DFT results

HISS predicts that monoclinic InGa₂Al₃As₄Sb₂ in Cm has a volume of 25.4 Å³ per atom. GGA-PBEsol gives cubic TiNbVW in F-43m (under biaxial strain of -1.5% in the (001) plane) a volume of 15.3 Å³ per atom. HISS predicts that tetragonal Hf₄TaW₃Si₄ in I-42m (under biaxial strain of -2.25% in the (001) plane) has a volume of 16.3 Å³ per atom. GGA-PBEsol gives GaAl2PAs2 in P3m1 (+1.2% biaxial strain in the (0001) plane) a volume of 22.4 Å³ per atom. PET-MAD-S 1.6+D3(BJ) (machine-learned potential) predicts that chalcopyrite zinc silicon diarsenide has a volume of 21.1 Å³ per atom. PET-OMat-S (machine-learned potential) predicts that tetragonal Ba₂MnZn₂As₂O₂ in I4/mmm has a volume of 20.2 Å³ per atom. r2SCAN+rVV10 gives MgGaP in P4/nmm a volume of 19.1 Å³ per atom. vdW-DF3-opt1 gives rhombohedral Sn₂SiGeSe₆ in R3 a volume of 24.5 Å³ per atom. MACE-MPA-0 (machine-learned potential) predicts that tetragonal TiMoZn₄ in P4/mmm (remark: doubtful: it relaxed to a cell whose proportions differ from the given one's by over 8%) has a volume of 14.6 Å³ per atom. r2SCAN+rVV10 gives Sn2TaS3Te3 in P3m1 a volume of 26.1 Å³ per atom. r²SCAN predicts that trigonal Ga₃AlPAs₃ in P3m1 (under biaxial strain of +2% in the (0001) plane) has a volume of 22.9 Å³ per atom. HSE predicts that hexagonal TaZn₅ in P-62m has a volume of 15.1 Å³ per atom. GGA-PBEsol predicts that orthorhombic Sc₂FeRuIn₂ in Amm2 (under uniaxial strain of +3.6% in the [100] direction) has a volume of 17.5 Å³ per atom. GGA-PBEsol gives AlInSe2 in Cm a volume of 22.6 Å³ per atom. MACE-MPA-0 (machine-learned potential) predicts that orthorhombic Zr₂P₂TeSe in Imm2 has a volume of 20.8 Å³ per atom. r²SCAN predicts that Li3Nb3Fe2OsSn3 in Imm2 has a volume of 14.9 Å³ per atom. GGA-PBEsol predicts that trigonal Cd₅HgSe₄Te₂ in P3m1 (under uniaxial strain of +3% in the [11-20] direction) has a volume of 30.4 Å³ per atom. GGA-PBEsol predicts that tetragonal ScFeAu₄ in P4/mmm has a volume of 16.7 Å³ per atom. MS0 predicts that ZrNbAl4 in F-43m (-0.5% biaxial strain in the (001) plane) has a volume of 16.5 Å³ per atom. As measured, Sn (Fd-3m) has a volume of 34.19 Å³/atom (diffraction). r²SCAN predicts that α-elemental tin in Fd-3m has a volume of 35.4 Å³ per atom. Experiment gives Nb (Im-3m) a volume of 17.98 Å³/atom (diffraction). PET-OMAD-S (machine-learned potential) predicts that omega-phase niobium metal has a volume of 17.9 Å³ per atom. In the lab, FeB2 (P6/mmm) shows a volume of 8.12 Å³/atom (diffraction). PET-MAD-S 1.6 (machine-learned potential) gives FeB2 in P63/mmc a volume of 7.6 Å³ per atom. PBEsol+U predicts that cubic Sr₂BiTaO₆ in Fm-3m has a volume of 15.3 Å³ per atom. MACE-MPA-0 (machine-learned potential) predicts that Ge2Al3GaO8 in P1 has a volume of 14.8 Å³ per atom.